[r²SCAN] wurtzite GaAs: theoretical density = 5.28 g cm⁻³, energy above the convex hull of competing phases = 11 meV/atom, E_coh = 3.30 eV atom⁻¹ [experimental value: GaAs (F-43m): cohesive energy 3.26 eV per atom (bulk 3D crystal); GaAs (phase not stated): density 5.34 g/cm³ (single crystal, 4 K)]
[r2SCAN+D4] Cd(OH)Cl (space group P6_3mc) (remark: without LO-TO splitting): highest-frequency Γ mode without LO–TO splitting = 3731 cm^-1
[r²SCAN] Ti3SnN2 (space group P63/mmc): ΔH_f = -1.40 eV atom⁻¹
[G0W0 from HSE06 with spin-orbit coupling] Ca3Ga2Si2 (space group Immm): E_inv (G0W0, negative for inverted bands) = -0.84 eV, classification margin from one-shot GW = 0.30 eV
[r²SCAN] LaIrSn (space group P-62m): ΔH_f = -0.88 eV atom⁻¹
[PBEsol] HfTaN (space group P4/nmm): net magnetic moment μ = 0.00 Bohr magnetons per atom
[Boltzmann equation in r2SCAN+U] CrO2 (space group Pnma): κ_C/(κ_P + κ_C) at T = 300 K (r2SCAN+U phonon BTE) = 0.97 %, mean phonon Γ/ω (r2SCAN+U, 300 K) = 0.9 %
[Boltzmann equation in the hybrid HSE06] Ca(VO)2(PO4)2 (space group Fdd2), temperature: 600 (remark: without scattering by spins): average κ_L at 600 K (HSE06, BTE) = 2.09 W m-1 K-1, min. principal κ_L (600 K, BTE, HSE06) = 1.83 W m-1 K-1, κ_L anisotropy (max/min) at 600 K from the HSE06 phonon BTE = 1.39
[r²SCAN] AcPd2Sn2 (space group Fddd): theoretical density = 9.16 g cm⁻³, energy above the convex hull of competing phases = 66 meV/atom, E_coh = 4.45 eV atom⁻¹, density of states at the Fermi level = 0.52 per eV per atom
[r²SCAN] Rb2CdGeTe4 (space group I-42m): κ_ph,a (300 K, r2SCAN BTE) = 0.52 W m-1 K-1, κ_lat,b (300 K, BTE, r2SCAN) = 0.52 W m-1 K-1, r2SCAN BTE lattice thermal conductivity along c at 300 K = 1.20 W m-1 K-1, κ-weighted median phonon MFP (r2SCAN, BTE, 300 K) = 11.7 nm, κ_L (avg., isotopically pure, 300 K, r2SCAN-BTE) = 0.75 W m-1 K-1, four-phonon scattering rate of heat-carrying phonons normalized to their total rate at 300 K (Boltzmann equation, r2SCAN functional) = 12.8 %
[G0W0 with spin-orbit coupling] CdAsP (space group I2_12_12_1): theoretical E_g = 1.19 eV
[HSE06] Ruddlesden-Popper Ba2ZrO4 (space group I4/mmm): volume per atom = 16.8 Å^3/atom [experimental value: volume 17.16 Å³/atom (diffraction)]
[r²SCAN] CsK(ClO4)2 (space group R-3m): shear modulus = 6 GPa, Young's modulus (Y) = 17 GPa
[r2SCAN+rVV10] Pb2EuI6 (space group P-31m): theoretical density = 5.73 g cm⁻³, energy above the convex hull of competing phases = 2 meV/atom, E_coh = 3.03 eV atom⁻¹
[r2SCAN+rVV10] LiYPtSn (space group F-43m): theoretical density = 9.14 g cm⁻³, energy above the convex hull of competing phases = -32 meV/atom, E_coh = 4.88 eV atom⁻¹
[r²SCAN] lanarkite-type Pb2MoO5: theoretical density = 7.01 g cm⁻³, energy above the convex hull of competing phases = -4 meV/atom, E_coh = 4.98 eV atom⁻¹ [experimental value: density 7.1 g/cm³ (single crystal)]